Computed values

Ga3PAs2 (space group Imm2, #44)
functional: GW (G0W0@PBE)
calculated band gap: 1.79 eV

MgZnSnSiO6 (space group R3, #146), at the lattice parameters of MgZnGeSiO6
functional: LDA
calculated band gap: 3.04 eV

BaSrHfZrO6 (space group F-43m, #216)
functional: HSE06
calculated band gap: 5.01 eV

cubic BaTiO3 (space group Pm-3m, #221), relaxed from Pmmm
functional: GW (G0W0@PBE)
calculated band gap: 3.03 eV
experimental value: band gap = 3.41 eV (thermal gap from high-temperature equilibrium conductivity (above 600 C), conductivity minimum vs PO2)

TiO2 (space group P42/mnm, #136), at the lattice parameters of SnO2
functional: LDA
calculated band gap: 1.46 eV
experimental value: unstrained TiO2 (rutile, P42/mnm): band gap = 3.0 eV (direct)

KNaF2 (space group R-3m), +6.75% shear strain between [11-20] and [0001]
functional: WC
calculated band gap: 6.13 eV

BaAl2HfO6 (space group Imm2, #44)
functional: PBEsol
calculated band gap: 3.89 eV

alpha-quartz GeO2
functional: LDA
calculated band gap: 3.29 eV
experimental value: band gap = 6.6 eV (hexagonal, quartz type)

InF3 (space group Pm-3m)
functional: LDA
calculated band gap: 4.00 eV
experimental value: InF3 (R-3c): band gap = 8.2 eV

Pb3Zr2TiO9 (space group Pm, #6)
functional: r2SCAN
calculated band gap: 3.01 eV

Cu2InGaO4 (space group P-3m1, #164), +2.4% isotropic strain within the (0001) plane
functional: PBE
calculated band gap: 0.26 eV

LiBeP (space group P4/nmm, #129)
functional: GW (G0W0@LDA)
calculated band gap: 2.07 eV

LiAuTaI6 (space group R3, #146)
functional: rev-vdW-DF2
calculated band gap: 0.00 eV

CuGaCl4 (space group P2/m, #10)
functional: r2SCAN+D3(BJ)
calculated band gap: 0.86 eV

WOS (space group Cmmm, #65)
functional: optB86b-vdW
calculated band gap: 0.00 eV

NaBeSb (space group P63/mmc, #194), -2.4% equibiaxial strain in (0001), other strain components zero
functional: GW (G0W0@PBE)
calculated band gap: 1.29 eV

CaSbCl (space group Fmmm, #69), at the lattice parameters of CaSbBr
functional: LDA
calculated band gap: 0.00 eV

Hf2Sn2S7Se (space group Cm, #8)
functional: HSE06
calculated band gap: 1.02 eV

LaAgOS (space group P3m1, #156)
functional: LDA
calculated band gap: 0.00 eV

Al3NP2 (space group P3m1), +3% biaxial strain in the (0001) plane
functional: GW (G0W0@PBEsol)
calculated band gap: 0.97 eV

ordered MoS1.5Se0.5 (space group P21/m, #11)
functional: GW (G0W0@PBE)
calculated band gap: 1.19 eV
experimental value: MoS1.5Se0.5 (alloy, P63/mmc): optical gap = 1.79 eV (1 layer, photoluminescence)

Cs2YAuCl6 (space group Fm-3m, #225)
functional: WC
calculated band gap: 2.22 eV

ordered NiGe0.5Si0.5 (space group P21, #4)
functional: r2SCAN
calculated band gap: 0.00 eV

ZrTaC2 (space group R-3m)
functional: revPBE
calculated band gap: 0.00 eV